Computed values

Crystal & Symmetry & System & Theory & Remark & Calculated band gap [eV] & measured \\
\hline
GaAl5Sb6 & Cm & - & HSE06@PBE & - & 1.41 & - \\
B$_{2}$AlP$_{2}$As & P3m1, trigonal & - & PBE0@PBE & - & 1.92 & - \\
CuAlMo$_{2}$O$_{8}$ & P2, monoclinic & - & rSCAN & - & 0.61 & - \\
MgNiO$_{2}$ & R-3m, rhombohedral & - & GGA-PBEsol & - & 0.94 & - \\
Ga3AlN4 & Cm & +1% biaxial strain in the (001) plane & PBE0@PBE & - & 3.83 & Al0.25Ga0.75N (alloy): optical gap 4.2 eV (film, nanostructure, 10 K, approximate absorption edge, waveguide layer in GaN quantum dot heterostructure, photoluminescence excitation) \\
TaO2H & P4/mmm & on the lattice of TaO2F & HSE06@PBE & - & 2.90 & - \\
WMo3O12 & - & sheet, +1% uniaxial strain in its plane, at right angles to a shortest lattice vector & HSEsol & - & 1.06 & - \\
Mg$_{2}$ZnO$_{3}$ & I4/mmm, tetragonal & -0.75% biaxial strain in the (001) plane & HSE06 & - & 4.26 & - \\
CaSrNF & R3m, rhombohedral & - & MS2 & - & 2.02 & - \\
WC-type MoP & - & at 2.5 GPa & LDA & - & 0.00 & MoP (P-6m2) at ambient pressure: band gap 0 eV (a metal, no gap) \\
t-HfO$_{2}$ & - & - & r2SCAN+rVV10 & - & 5.19 & HfO2 (phase not stated): band gap 6.0 eV \\
Ni2AuSn & Cmcm & +2.4% uniaxial strain along [100], other dimensions held & GGA-PBEsol & - & 0.00 & - \\
In3GaAlP5 & Imm2 & - & r²SCAN & - & 1.56 & - \\
α-GeTe & - & at 6 GPa & SCAN & - & 0.00 & GeTe (R3m) at ambient pressure: optical gap 0.8 eV (crystalline, approximate absorption edge, probably Burstein-shifted above the true gap) \\
KO$_{3}$Br & R3m, rhombohedral & +1.5% shear strain between [0001] and [11-20] & GW (G0W0@PBE) & doubtful: the step to a band edge, which was taken from another method's bands, may not hold here & 6.11 & - \\
fcc Mo & - & - & AM05 & - & 0.00 & Mo (phase not stated): band gap 0 eV (a metal, no gap) \\